DFT-r2SCAN gives the (11-20) surface of wurtzite SiGe (space group P63mc) (9.8 Å film, hydrogen-capped) an electron affinity (EA) of 3.14 eV.

DFT-r2SCAN gives neutral hydrogen at an interstitial site in HfGeO₄ (space group Cmmm, orthorhombic) (24-atom cell, from the pure elements) (remark: doubtful: it includes the strain energy of another functional's geometry) a formation energy of 1.06 eV.

DFT-PBEsol predicts that the GeSiCSn(112̄0) surface (space group P3m1, trigonal) (7.4 Å film) has an ionisation energy of 4.59 eV.

DFT-r2SCAN predicts that the (10-10) surface of TiMoN2 (space group P-3m1) (7.4 Å film) (remark: doubtful: it includes the strain energy of another functional's geometry) has a surface formation energy of 2.21 J/m2.

PW91 predicts that the (11-20) surface of HgZnSe2 (space group P3m1) (8.3 Å film) has an electron affinity (EA) of 4.38 eV.

DFT-PBEsol gives PbSn₅S₄Se₂ (space group Amm2, orthorhombic) (remark: doubtful: the cell and its end members may not have kept one structure) a mixing enthalpy with respect to I4/mmm Pb₃S₂Se and I4/mmm Sn₃S₂Se of 0.416 meV atom⁻¹.

vdW-DF-cx gives a neutral Zn vacancy (site 4 of 4) in MgZn2O3 (space group P3m1) (36-atom cell) (remark: doubtful: the moment doesn't fit the electron count, so bands are partly filled on this k-mesh) a total spin magnetic moment of the cell of 1.834 Bohr magnetons and a largest on-site spin moment of 0.364 Bohr magnetons.

DFT-r2SCAN predicts that a sheet of AlB₃N₄ (remark: doubtful: the cell and its end members may not have kept one structure) has a mixing energy relative to isostructural BN and AlN sheets of 271.3 meV atom⁻¹.

SevenNet-l3i5 (machine-learned potential) predicts that neutral lithium at an interstitial site in In₂O₃ (space group Pbcn, orthorhombic) (40-atom cell, O-rich) has a formation energy of 0.14 eV.

DFT-PBEsol predicts that the orthorhombic PtSi(010) surface (3.6 Å film) has a vacuum work function of 5.01 eV. In experiments on PtSi (Pnma), the work function is 5.4 eV (300 K).

SevenNet-l3i5 (machine-learned potential) gives NiCo₂Fe₃ (space group P3̄m1, trigonal) a V/N of 11.0 Å3/atom.

PET-MAD-S 1.6+D3(BJ) (machine-learned potential) predicts that the (11-20) surface of CdZn4Se5 (space group R3m) (8.1 Å film) has a surface formation energy of 0.53 J/m2.

DFT-PBE predicts that a neutral nickel vacancy in β-GaNi (32-atom cell, Ga-rich) has a formation energy of -0.30 eV.

DFT-PBEsol predicts that neutral hydrogen at an interstitial site in SiC (space group Amm2, orthorhombic) (under +3% of biaxial strain in the (001) plane (on the ordered crystal's own axes), 32-atom cell) has a calculated width of the largest electronic gap close to EF of 0.229 eV and a calculated energy gap between occupied and unoccupied states of 0.000 eV. Experimentally, undoped SiC (3C) has a band gap of 2.3 eV (indirect; same value listed for 0 K and room temperature).

revPBE+D3 gives MgSiO₃ (space group R32, rhombohedral) a calculated band gap of 4.75 eV. As measured, MgSiO3 (enstatite, Pbca) has a band gap of 8.8 eV (300 K, normal-incidence specular reflectance).

DFT-PBE gives FeB-type LaSi (space group Pnma) a near-Fermi-level density of states (DOS, window half-width ≈ 0.2 eV) of 0.908 states/eV per atom.

DFT-PBE gives Al₄InP₅ (space group R3m, rhombohedral) an orientationally averaged effective hole mass (harmonic average) of 0.372 m_0.

HSE06@PBE gives PbFCl (space group Pmmn, orthorhombic) (under -2% of biaxial strain in the (100) plane) a calculated width of the largest electronic gap close to EF of 4.450 eV and a calculated energy gap between occupied and unoccupied states of 4.450 eV. Experimentally, unstrained PbFCl (P4/nmm) has an optical gap of 4.59 eV (single crystal, transmission edge).

DFT-PBEsol predicts that the PtFe(112̄0) surface (space group R3̄m, rhombohedral) (8.1 Å film) has a vacuum work function of 4.86 eV.

HSE06@PBE gives alpha-cristobalite SiO₂ (space group P4₁2₁2, tetragonal) a calculated band gap of 7.26 eV. In experiments on SiO2 (amorphous, fused silica), the band gap is 9.0 eV (298 K).

WC gives the (11-20) surface of MgZnO2 (space group P3m1) (6.6 Å film) an electron affinity (EA) of 3.30 eV.

DFT (LDA) gives NbTaC₂ (space group P6̄m2, hexagonal) a near-Fermi-level density of states (DOS, window half-width ≈ 0.2 eV) of 0.789 states/eV per atom and a mean Fermi velocity ⟨vF⟩ of 3.482 10⁵ m/s.

r²SCAN+D3(BJ) predicts that SnGeSiN₄ (space group P2₁/m, monoclinic) (remark: doubtful: it includes the strain energy of another functional's geometry) has an enthalpy of formation of -0.40 eV atom⁻¹.

DFT-PBEsol gives a sheet of HfSrSe₆ (remark: doubtful) a near-Fermi-level density of states (DOS, window half-width ≈ 0.4 eV) of 0.331 states/eV per atom.

rigid-ion Morse (force field) predicts that the GeTiO₄(100) surface (space group Cmmm, orthorhombic) (12.8 Å film) has a surface formation energy of 1.84 J/m2.

GFN1-xTB (tight binding) predicts that PbSnSi₄Ge₆ (space group C222, orthorhombic) has a compression modulus of 69 GPa.

HSE06@PBE predicts that CdCl2 (space group P-4m2) has a calculated Eg (direct) of 4.252 eV. Experimentally, CdCl2 (R-3m) has a band gap of 6.4 eV (single crystal, near-normal-incidence reflectance).

MACE-MPA-0 (machine-learned potential) predicts that a neutral magnesium antisite on the zinc site (site 2 of 5) in Zn₅Mg₃O₈ (space group Pm, monoclinic) (32-atom cell, from the pure elements) has a formation energy of -2.41 eV.

DFT (LDA) predicts that the Si₂GeSn(112̄0) surface (space group R3m, rhombohedral) (6.1 Å film, hydrogen-capped) has an ionisation energy of 4.72 eV.

PBE+D3(BJ) predicts that tin-site vanadium in SnHfS₂Se₂ (space group P3m1, trigonal) (1 in 4) (remark: doubtful: the moment doesn't fit the electron count, so bands are partly filled on this k-mesh) has a total spin magnetic moment of the cell of 0.802 Bohr magnetons and a largest on-site spin moment of 0.718 Bohr magnetons.

r²SCAN+D3(BJ) predicts that the (10-10) surface of Zn3Si2GeN6 (space group P31m) (4.7 Å film) (remark: doubtful: it includes the strain energy of another functional's geometry) has a surface formation energy of 1.78 J/m2.

DFT-HSE06 gives Ba2SrHfTi2O9 (space group Cmmm) a calculated band gap of 3.60 eV.